[r²SCAN] TaMoSe4, 2D sheet, uniaxial strain ε_yy = -2%, y in-plane and ⊥ shortest lattice vector: lattice constant a = 3.425 Å, cell parameter along the b axis = 5.792 Å, mean nearest-neighbour distance = 2.549 Å, vertical height h between the lowest and highest atoms = 3.352 Å, minimum distance from Se to its nearest neighbors = 2.536 Å, longest Se–neighbour distance in the first coordination sphere = 2.580 Å
[GW (G₀W₀@PBEsol)] LaAlO3 (P3m1): calculated smallest direct gap = 4.118 eV [experimental value: LaAlO3 (perovskite, R-3c): band gap 5.6 eV]
[GGA-PBE] wurtzite boron monoarsenide: static dielectric constant κ = 9.8
[GGA-PBE] 51R-SiC (R3m): lattice constant a = 3.095 Å, c = 129.1 Å, density = 3.172 g/cm3, mean nearest-neighbour distance = 1.895 Å, minimum nearest-neighbour distance for Si = 1.894 Å [experimental value: a = 3.08, c = 129 Å (51R), density 3.218 g/cm³ (51R, 300 K)]
[WC] dilithium cuprate (Li2CuO2) (C2/c, no. 15): mean density of states in a window of roughly ±0.2 eV centred on E_F = 0.600 states/eV per atom
[MACE-MPA-0 (machine-learned potential)] Ga3As2Sb (P2/m, no. 10): E_f = -0.01 eV atom⁻¹
[HSE06@PBE] In4Te2SeS, 2D sheet, uniaxial strain ε_xx = +0.75%, x ∥ shortest lattice vector (remark: doubtful): EA = 4.12 eV
[r2SCAN+D3(BJ)] ordered MoSe1.25S0.75 (Cm, no. 8), uniaxial strain ∥ [010]: -0.5%: lattice constant a = 11.27 Å, cell parameter along the b axis = 6.473 Å, c = 7.466 Å, density = 6.209 g/cm3, mean nearest-neighbour distance = 2.450 Å, minimum distance from Mo to its nearest neighbors = 2.396 Å
[SevenNet-l3i5 (machine-learned potential)] MoCr3 (Cmmm, no. 65), uniaxial strain ∥ [010]: +3%: mean atomic volume = 12.9 Å3/atom
[MACE-MPA-0 (machine-learned potential)] NaLiMn2S4 (Pm, no. 6), -1.5% isotropic strain within the (001) plane: energy difference ΔE with respect to the unstrained lattice = 2.130 meV per atom, mean in-plane normal stress in the tension-positive convention = -1.039 GPa
[r²SCAN] Cd2ZnSe3 (P3m1, no. 156): second-order elastic constant C33 = 97.74 GPa, second-order elastic constant C44 = 15.58 GPa, polycrystalline Poisson's ratio ν (Hill average) = 0.350, isotropic aggregate V_P = 3.805 km s⁻¹, transverse acoustic velocity v_T in polycrystalline form = 1.828 km s⁻¹, Debye temperature from elastic constants = 204.8 K
[MACE-MPA-0 (machine-learned potential)] Hf4Zr3Sn (Pmm2, no. 25), uniaxial strain ∥ [010]: -1%: energy difference ΔE with respect to the unstrained lattice = 0.939 meV per atom, σ (uniaxial, tension positive) = -1.339 GPa
[SCAN] Mg6SnZnSe8 (C2/m, no. 12): harmonic mean of the directional hole effective masses = 0.576 m_0
[r²SCAN] Al2B3N3P2 (Cm, no. 8), under 15 GPa: longest Al–neighbour distance in the first coordination sphere = 1.861 Å, relative volume change = -6.591 %
[GFN1-xTB (tight binding)] ordered WSe0.25S1.75 (R3m, no. 160): mean atomic volume = 17.1 Å3/atom
[HSE06@PBE] LaLuO3 (R-3c), at 16 GPa: calculated energy gap = 6.44 eV [experimental value: LaLuO3 (Pnma): optical gap 5.6 eV (at an unstated temperature, on a single crystal)]